Mo4AlRuN2 (P-6m2) (1 + 1 superlattice) was studied in PBEsol+SOC, where its calculated E_gap equals 0.00 eV.

Within v2-sregTM, BaPdAgSb2 (P4/nmm) is found to have a calculated E_gap of 0.00 eV.

Within LDA, MnPtSe4 (C2/m) is found to have a calculated E_gap of 0.00 eV.

Within HSE06, BaSiGe (P2/m) (1 + 1 superlattice) is found to have a calculated E_gap of 0.00 eV.

AuCuAgS2 (P4/mmm) (1 + 1 superlattice) was studied in MS0, where its calculated E_gap equals 0.00 eV.

Within r²SCAN, CaMg2Sb2 (I4/mmm) is found to have a calculated E_gap of 0.29 eV.

TiNb (P-6m2) (3 + 3 superlattice) was studied in HSE06, where its calculated E_gap equals 0.00 eV.

MnPtNi6 (P4/mmm) (1 + 1 superlattice) was studied in PBEsol+SOC, where its calculated E_gap equals 0.00 eV.

Ir2Co2SiGe (P4mm) (1 + 1 superlattice) was studied in MS2, where its calculated E_gap equals 0.00 eV.

Within PBEsol, TaMoIr4Co2 (C2) (2 + 2 superlattice) is found to have a calculated E_gap of 0.00 eV.

Within r²SCAN, FeRuAl2 (P4/mmm) is found to have a calculated E_gap of 0.00 eV.

Within HSE06, PdAg2Au2 (Pmmm) (1 + 1 superlattice) is found to have a calculated E_gap of 0.00 eV.

Within HSE06, Mo6AlPt (Pm-3) (1 + 1 superlattice) is found to have a calculated E_gap of 0.00 eV.

Within v2-sregTM, Hf3Zr3MnInBi (P-6) (1 + 1 superlattice) is found to have a calculated E_gap of 0.00 eV.

Within GW (G₀W₀@r2SCAN), SnSe2 (I-42d) is found to have a calculated E_gap of 2.47 eV. In the lab, SnSe2 (phase not stated) shows a band gap of 1.0 eV (single crystal, indirect, forbidden transitions, optical absorption).

Within LDA (VWN), a sheet of NiO2 is found to have a calculated E_gap of 1.27 eV.

TiCo2Pt (P4/mmm) was studied in r²SCAN (remark: doubtful), where its calculated E_gap equals 0.00 eV.

Within MGGAC, NbZn2Tl (P4/mmm) is found to have a calculated E_gap of 0.00 eV.

Within HSE06, zirconium(IV) oxide (Pnma) is found to have a calculated E_gap of 5.75 eV. Measurements on ZrO2 (phase not stated) find a band gap of 5.8 eV (indirect).

Within OFR2, VW3 (Immm) is found to have a calculated E_gap of 0.00 eV.

Within HSE06, Mo2RhCu5 (Amm2) is found to have a calculated E_gap of 0.00 eV.

Within HSE06, Hf4Mo (C2/m) is found to have a calculated E_gap of 0.00 eV.

A 2D sheet of Sb2SSe2 (two layers, turned 180°, Se over S) was studied in r2SCAN+D4, where its calculated E_gap equals 0.53 eV.

Within PBEsol, Cr2CN (P-6m2) (1 + 1 superlattice) is found to have a calculated E_gap of 0.00 eV.

Within WC, Sc2GeTe (R-3m) is found to have a calculated E_gap of 0.00 eV.

Within PBEsol, MgCo2Zn3SnSi (P3m1) (2 + 2 superlattice) is found to have a calculated E_gap of 0.00 eV.

Within mBEEF, IrSn4 (Ccce) is found to have a calculated E_gap of 0.00 eV. In experiments on IrSn4 (I41/acd), the band gap is 0 eV (a metal, no gap).

Within rMGGAC, CsKCAs2 (Cm) (1 + 1 superlattice) is found to have a calculated E_gap of 1.88 eV.

Within HSE06, Zr3Ru2Ir (P4/mmm) is found to have a calculated E_gap of 0.00 eV.

Fe2PtPdSi2 (P4mm) was studied in WC, where its calculated E_gap equals 0.00 eV.

Within PBEsol, PtPdGe (P4/nmm) is found to have a calculated E_gap of 0.00 eV.

Pb2SeS (P4/nmm) (2 + 2 superlattice) was studied in evGW0@r2SCAN, where its calculated E_gap equals 0.57 eV. Experimentally, PbS0.5Se0.5 (alloy, Fm-3m) has a band gap of 0.33 eV (300 K).